Simulation summary

1. Cd2STe [#156]: DFT-PBEsol volume per atom 29 Å³/atom
2. cubic BAs [#216]: rVV10 volume per atom 14 Å³/atom; vs measured: volume 13.63 Å³/atom (diffraction)
3. BiSbSTe2 [#160], under biaxial strain of -1% in the (0001) plane: PBE+D3(BJ) (remark: doubtful) mean clamped-ion dielectric constant 32.81, static refractive index n(0) averaged over directions 5.728
4. FeC2N2S2 [#12]: DFT (LDA) calculated Eg 0.5 eV; vs measured: band gap 3.2 eV (powder, diffuse reflectance)
5. W4GaSe8 [#216]: DFT-PBE (remark: doubtful: the average over energy may be far from the value at the Fermi level itself, and can even change the other way) density of states N(E) averaged over approximately EF ± 0.4 eV 0.389 states/eV per atom
6. SnPt3SSe7 [#156]: PBE+D3(BJ) volume per atom 21 Å³/atom
7. Ni3Al [Pm-3m], on the lattice of Ni3Sb: DFT-r2SCAN density of states N(E) averaged over approximately EF ± 0.2 eV 0.641 states/eV per atom, average Fermi velocity 2.847 10⁵ m/s, spin polarisation in the vicinity of the Fermi level -62.01 %, maximum atom-resolved spin moment 0.368 μ_B; vs measured: unstrained Ni3Al (cubic Cu3Au type (L1_2), Pm-3m): ordered moment 0.075 μB (for Ni, magnetisation)
8. HfSTe, two-dimensional (2D) nanosheet: DFT-PBE wavenumber of the lowest-lying optical phonon at the Brillouin zone centre (negative if imaginary) 85.91 cm⁻¹